Simulation summary

Task: estimate the DFT-PBE result for tantalum carbide (P6₃mc).
Answer: DOS within ~0.4 eV of EF 0.422 states/eV per atom

Q: What does r2SCAN+rVV10 give for CoAuSi₂(100) (Pmn2₁) (7.0 Å thick film)?
A: The electron work function is 4.9 eV.

Task: estimate the DFT-PBEsol result for GeSiCSn (P3m1).
Answer: lattice parameter along the a axis 3.704 Å and cell length c 6.174 Å

Task: estimate the DFT-PBE result for Ag₂CuAl (P3m1).
Answer: DOS within ~0.2 eV of EF 0.193 states/eV per atom

Experiment gives LaNbO4 (C2/c) a volume of 13.95 Å³/atom (diffraction).
Q: What does MACE-MPA-0+D3(BJ) (machine-learned potential) give for fergusonite lanthanum niobate?
A: The cell volume per atom is 14 A^3/atom.

Q: What does DFT-PBE give for BaGa₂As₂(010) (P2₁/c) (5.1 Å thick film)?
A: The surface formation energy is 0.6 J/m².

Task: estimate the DFT-PBEsol result for an antimony dopant on a sulfur site (3-fold site) in a sheet of bismuth sulfide (substitution level 1/18) (remark: doubtful).
Answer: computed width of the largest electronic gap close to EF 0.739 eV

Q: What does DFT-PBE give for a sulfur dopant on a selenium site in copper diselenide (Pa3̄) (12.5% S doping)?
A: The DOS within ~0.4 eV of EF is 0.565 states/eV per atom.

Task: estimate the DFT-PBE result for potassium fluoride(001) (Fm3̄m) (5.3 Å thick film) (remark: doubtful: it includes the strain energy of another functional's geometry).
Answer: surface formation energy 0.2 J/m²

Q: What does DFT-PBEsol give for Si₂CGe (P3m1)?
A: The DOS within ~0.2 eV of EF is 0.234 states/eV per atom.

Q: What does DFT-r2SCAN give for a magnesium dopant on a lutetium site in LaY₂LuO₆ (P3m1) (substitution level 1/4)?
A: The substitution energy is 5.2 eV.

Q: What does RPBE give for ordered In₀.₅Al₀.₅YN₂(112̄0) (P3m1) (5.4 Å thick film)?
A: The computed minimum direct energy gap is 1.102 eV.

Q: What does HSE06@PBE give for ordered Ge₀.₅Si₀.₅O₂ (Cmmm)?
A: The computed width of the largest electronic gap close to EF is 4.638 eV and the computed E_LUMO − E_HOMO is 4.638 eV.

Experimentally, PtSi (Pnma) has a work function of 4.97 eV.
Q: What does DFT-r2SCAN give for orthorhombic platinum silicide(010) (Pnma) (5.4 Å thick film)?
A: The electron work function is 4.9 eV.

Q: What does DFT-PBEsol give for a phosphorus dopant on a carbon site (site 6 of 6) in TiSiC₂ (P3m1) (substitution level 1/18) (remark: doubtful)?
A: The net spin magnetisation per cell is 1 μB.

Q: What does DFT-PBE give for the (0001) surface of RbMo3Te3 (P63/m) (11.4 Å film) (remark: doubtful: it includes the strain energy of another functional's geometry)?
A: The surface formation energy is 0.7 J/m².